DFT results

compound	space group	case	experiment	method	remark	result
triclinic zinc cadmium mercury oxide Zn₂CdHg₃O₆	P1, no. 1	-	-	hybrid DFT (HSE06)	-	ΔEf -0.72 eV atom⁻¹
MoN	P63/mmc	-2.4% biaxial strain in the (10-10) plane	-	DFT (r2SCAN)	-	DOS near EF (about ±0.2 eV) 0.356 states/eV per atom; E_strain 29.16 meV/atom; mean in-plane stress σ∥ (positive = tensile) -20.03 GPa
tetragonal silver indium telluride AgInTe₂	I-42d, no. 122	-	highest zone-centre phonon = 168 cm⁻¹ (far-infrared reflectivity)	DFT (LDA)	without LO-TO splitting	top zone-centre optical mode 176 cm⁻¹
tetragonal yttrium copper silicide YCuSi	P4/nmm, no. 129	-	YCuSi (P63/mmc): volume = 18.49 Å³/atom (diffraction)	PET-OMat-S (machine-learned potential)	-	mean atomic volume 18.4 Å3/atom